{"formula": "Pb3Sn3S4Se2", "sg": "P3m1, No. 156", "case": "uniaxial [0001] strain of -1%", "xc": "HSE06", "computed E_gap [eV]": 0.34}
{"formula": "strontium gold arsenide (Sr2AuAs)", "sg": "Fm-3m, No. 225", "xc": "RS-DDH", "computed E_gap [eV]": 0.70}
{"formula": "titanium platinum tin silicide (Ti2Pt2SnSi)", "sg": "P-4m2, No. 115", "xc": "PBEsol", "remark": "without LO-TO splitting", "highest phonon wavenumber at q = 0 (without LO–TO splitting) [cm^-1]": 324}
{"formula": "Sr2AgCuAs2", "sg": "P-6m2", "xc": "AM05", "volume per atom [A^3/atom]": 23.2}
{"formula": "barium copper oxide (Ba2CuO4)", "sg": "I4/mmm, No. 139", "case": "at the lattice parameters of Ba2AgO4", "xc": "HSE06", "computed E_gap [eV]": 0.00}
{"formula": "magnesium copper aluminum silicide (Mg3CuAl3Si2)", "sg": "P-62m, No. 189", "xc": "r²SCAN", "DOS near EF (about ±0.2 eV) [states/eV per atom]": 0.275}
{"formula": "lithium thiogallate", "sg": "I-42d, No. 122", "xc": "optB88-vdW", "volume per atom [A^3/atom]": 20.3, "experimental value": "LiGaS2 (Pna21): volume 19.90 Å³/atom (diffraction)"}
{"formula": "intermetallic Mn3FeAl4", "sg": "P4/mmm, No. 123", "xc": "r²SCAN", "remark": "doubtful: it relaxed to a cell whose proportions differ from the given one's by over 8%", "vt (polycrystal) [km/s]": 3.470, "elastic Debye temperature θD [K]": 487.2}